Simulation summary

* Cu2CrS4 [P-42m]: BEEF-vdW formation energy from the elements -0.43 eV per atom
* AlSc₃O [P6₃/mmc]: MACE-MPA-0 (machine-learned potential) formation energy from the elements -1.48 eV per atom
* Au₃Sc₂Ca [P4/mmm]: PBEsol formation energy from the elements -0.81 eV per atom
* Ag₃BaGe [I4mm]: HSE06 formation energy from the elements -0.24 eV per atom
* PtIrLa [Imma]: r2SCAN formation energy from the elements -0.96 eV per atom
* SrCa2NAs [P4/mmm]: PET-MAD-S 1.6+D3(BJ) (machine-learned potential) formation energy from the elements -1.27 eV per atom
* wurtzite zinc(II) selenide: PET-OMAD-S (machine-learned potential) formation energy from the elements -0.67 eV per atom [expt.: ZnSe (F-43m): formation enthalpy -170 kJ/mol, or -0.881 eV per atom (give or take 0.022, at room temperature, by oxide-melt solution calorimetry)]
* Al₄GaInPd₄ [C2/m]: LDA (remark: doubtful: it includes the strain energy of another functional's geometry) formation energy from the elements -0.68 eV per atom
* Sn₃GeTe₄ [P3m1]: r2SCAN (remark: doubtful: it includes the strain energy of another functional's geometry) formation energy from the elements -0.14 eV per atom
* HfPtAuCu [I-4m2]: HSE06 (remark: doubtful: it includes the strain energy of another functional's geometry) formation energy from the elements -0.63 eV per atom
* TiNi2Pb [Fm-3m]: LDA formation energy from the elements -0.20 eV per atom
* ZrHfSbN [P6̄m2]: PBEsol formation energy from the elements -1.19 eV per atom